DFT results

fluorite-type Al2Cu (Fm-3m) / rev-vdW-DF2 / bulk modulus B0 94 GPa [experiment: Al2Cu (I4/mcm): bulk modulus = 117 GPa (powder, equation of state fit)]
inverse spinel Mg2SnO4 (#74) / PBEsol / density 4.728 g/cm3 / mean NN distance 2.023 Å / a-axis length 6.056 Å / b-axis lattice constant 6.226 Å / lattice parameter c 8.619 Å / mean distance between the tin site and the 6 closest atoms 2.080 Å [experiment: Mg2SnO4 (Fd-3m): density = 4.74 g/cm³]